Calculated properties

Task: estimate the LDA result for La2CCl2 [P-3m1].
Answer: electron effective mass 0.52 electron masses

Task: estimate the r2SCAN result for Al<sub>8</sub>N<sub>2</sub>P<sub>4</sub>SbAs [#38].
Answer: longest distance from P to its first shell of neighbours 2.373 Å

Task: estimate the TM result for Al<sub>2</sub>CuNiCo [#156] (pressure: 3 GPa).
Answer: density of states within about 0.2 eV of the Fermi level 0.559 states/eV per atom

When C10H18Br2N4S2Sn (P-1) is measured, the volume is 11.75 Å³/atom (293 K, diffraction).
Q: What does r²SCAN+D3(BJ) give for C<sub>10</sub>H<sub>18</sub>Br<sub>2</sub>N<sub>4</sub>S<sub>2</sub>Sn [#2]?
A: The volume is 11 Å³ per atom.

Q: What does rigid-ion Morse (force field) give for ZrGeO4 [I41/a] (+6.75% shear strain between [100] and [001])?
A: The energy relative to the unstrained cell is 13.35 meV/atom and the shear stress is 5.933 GPa.

Q: What does HLE16 give for BiLuC<sub>3</sub>N<sub>6</sub> [#146] (biaxially strained by +2% in the (0001) plane)?
A: The electron effective mass is 1.30 electron masses.

Q: What does SG4 give for C<sub>6</sub>H<sub>4</sub>ClNO<sub>2</sub> [#1] (pressure: 4 GPa)?
A: The calculated smallest direct gap is 3.154 eV.

Q: What does r2SCAN give for PtCr<sub>2</sub>WC [#123] (biaxially strained by +1% in the (001) plane)?
A: The magnetic moment is 0.0 μB per atom.

Q: What does PBE0 give for GaFeRbF<sub>6</sub> [#149] (+1.2% shear deformation between [0001] and [1-100])?
A: The magnetic moment is 0.4 μB per atom.

Task: estimate the r2SCAN result for Zr3MnPd4 [P4/mmm].
Answer: calculated band gap 0.0 eV

Q: What does PBEsol give for BiZnK [#129]?
A: The formation energy is -0.3 eV per atom.

Q: What does PBEsol+DMFT give for Fe5AlSi4 [P4/mmm]?
A: The largest lasting moment of a d shell in the paramagnet is 0.120 μB, the largest instantaneous moment of a d shell is 1.558 μB and the mass enhancement of the quasiparticles is 1.259.

In experiments on unstrained PtS2 (P-3m1), the band gap is 0.7 eV (powder, quoted from Hulliger).
Task: estimate the rMGGAC result for 1T-platinum disulfide (+3.38% shear deformation between [1-100] and [0001]).
Answer: calculated band gap 1.1 eV

Q: What does PBEsol give for Bi2TeO6 [Aea2]?
A: The median energy of the optical transitions is 6.433 eV.

Q: What does MACE-MPA-0 (machine-learned potential) give for PtRe<sub>3</sub>S<sub>4</sub>Te<sub>4</sub> [#160]?
A: The lowest optical phonon at the zone centre (negative if imaginary) is 55.88 cm⁻¹.

Task: estimate the PET-OMAD-S (machine-learned potential) result for Pb3S2Se [C2/c].
Answer: formation energy -0.5 eV per atom

Q: What does PBEsol give for SrMg2La [Fm-3m] (remark: without LO-TO splitting)?
A: The highest zone-center phonon is 190 cm⁻¹.

Q: What does WC give for VTiZrN<sub>4</sub> [#36]?
A: The density of states within about 0.4 eV of the Fermi level is 0.315 states/eV per atom.

Q: What does r2SCAN give for InTlKF<sub>7</sub> [#74] (ordered, space group Imm2, 0% unlike pairs) (remark: doubtful)?
A: The hole mass (harmonic mean over directions) is 4.557 m_e.

Q: What does r2SCAN give for Al<sub>2</sub>Ga<sub>4</sub>N<sub>5</sub>P [#8]?
A: The volume is 12 Å³ per atom.

Task: estimate the PBEsol result for UNi2Si2 [P4/nmm].
Answer: elastic constant C12 101.9 GPa, elastic constant C13 149.5 GPa, elastic constant C33 232.3 GPa, elastic constant C44 87.78 GPa, Poisson's ratio (Hill average) 0.327 and longitudinal speed of sound in a polycrystal 5.317 km/s

Task: estimate the HSE06 result for W<sub>2</sub>NbTaSe<sub>6</sub>Te<sub>2</sub> [#156] (remark: doubtful: it includes the strain energy of another functional's geometry).
Answer: formation energy -0.4 eV per atom

Task: estimate the r2SCAN result for Fe4CoGa5 [P4/mmm].
Answer: magnetic moment 0.9 μB per atom

Measurements on unstrained K2SnCl6 (cubic, Fm-3m) find a density of 2.71 g/cm³.
Q: What does r2SCAN give for antifluorite potassium hexachlorostannate (biaxially strained by +1% in the (001) plane)?
A: The density is 2.697 g/cm³, the mean distance to the nearest neighbour is 2.685 Å, the shortest distance from Sn to its first shell of neighbours is 2.436 Å, the longest distance from Sn to its first shell of neighbours is 2.446 Å and the strain normal to the (001) plane is -1.045 %.